At the PBE level, MoVSe4 [#65] shows a net spin moment of 0.07 μ_B/atom.
According to RPBE, WMoCo6 [#123] has a net spin moment of 0.21 μ_B/atom.
According to HSEsol, VNbO4 [I-4m2] (spins alternating (101) planes) has a net spin moment of 0.00 μ_B/atom.
At the r2SCAN level, FeAs [#194] shows a net spin moment of 0.72 μ_B/atom.
According to LAK, Fe3Mn6GeSi2 [#164] (-2.25% biaxial strain in the (0001) plane) has a net spin moment of 1.91 μ_B/atom.
According to PBE, Lu5V2C7 [#65] has a net spin moment of 0.00 μ_B/atom.
According to r2SCAN, Mn3SnO [#166] has a net spin moment of 0.00 μ_B/atom.
Experiment gives Ni2MnGa (Fm-3m) a saturation moment per atom of 1 μB (bulk samples). According to PBE, L21 Ni2MnGa has a net spin moment of 1.04 μ_B/atom.
At the PBEsol level, Mn6PbGe [#187] shows a net spin moment of 1.20 μ_B/atom.
According to PBEsol, PdCo2Ni [#11] (+1% biaxial strain in the (100) plane) has a net spin moment of 1.09 μ_B/atom.
According to r2SCAN, CrSb [P63/mmc] (started as wurtzite) has a net spin moment of 1.55 μ_B/atom.
At the r2SCAN level, BiPFe2O6 [R3m] (spins ferromagnetic) shows a net spin moment of 0.60 μ_B/atom.
At the PBE level, CaNiGa9 [P63/mmc] shows a net spin moment of 0.00 μ_B/atom.
According to PBE+U, Na3Gd3WSi4 [#156] has a net spin moment of 1.30 μ_B/atom.
According to RPBE, Co2Si [Pnma] (spins ferromagnetic) has a net spin moment of 0.22 μ_B/atom.
At the LDA level, LaFeS3 [#221] shows a net spin moment of 0.51 μ_B/atom.
At the PBEsol level, matlockite-type SmOCl (+0.8% biaxial strain in the (110) plane) shows a net spin moment of 1.67 μ_B/atom.
At the r2SCAN level, Ba2TiMnO6 [#225] (remark: not the ground state) shows a net spin moment of 0.30 μ_B/atom.
According to r2SCAN, RbGeVO4 [#33] has a net spin moment of 0.29 μ_B/atom.
At the PBEsol level, Nb4CrCN4 [#160] shows a net spin moment of 0.23 μ_B/atom.
As measured, unstrained VBO3 (R-3c) has a net moment of 0.362 μB/atom (from static magnetisation). According to LDA, VBO3 [#167] (on the lattice of CrBO3) has a net spin moment of 0.40 μ_B/atom.
At the PBEsol level, Ti2FePt3 [R-3m] (remark: doubtful) shows a net spin moment of 0.25 μ_B/atom.
According to PBEsol, FeTaO4 [#14] (remark: not the ground state) has a net spin moment of 0.82 μ_B/atom.
At the HSE06 level, HfZrCrN3 [#156] shows a net spin moment of 0.00 μ_B/atom.
According to LDA, Suzuki-type Li6FeCl8 has a net spin moment of 0.27 μ_B/atom.
At the rev-vdW-DF2 level, NaCuVO4 [#63] shows a net spin moment of 0.15 μ_B/atom.
Experiment gives unstrained FeCoPdNi (alloy, Fm-3m) a saturation moment per atom of 1.453 μB (50 K, isothermal magnetization). At the BLYP level, FeCoPdNi [#47] (-3% uniaxial strain along [010]) shows a net spin moment of 1.37 μ_B/atom.
According to WC, CoMn [Pm-3m] has a net spin moment of 2.02 μ_B/atom.
At the PBEsol level, a two-dimensional (2D) nanosheet of NiIBr shows a net spin moment of 0.67 μ_B/atom.
According to PBE+D3(BJ), VAsBr [#156] (+1% uniaxial strain along [1-100]) has a net spin moment of 0.25 μ_B/atom.
At the r2SCAN level, Fe3AsO7 [#160] shows a net spin moment of 0.00 μ_B/atom.
At the PBE level, Ba2CuTeO6 [I4/mmm] shows a net spin moment of 0.10 μ_B/atom.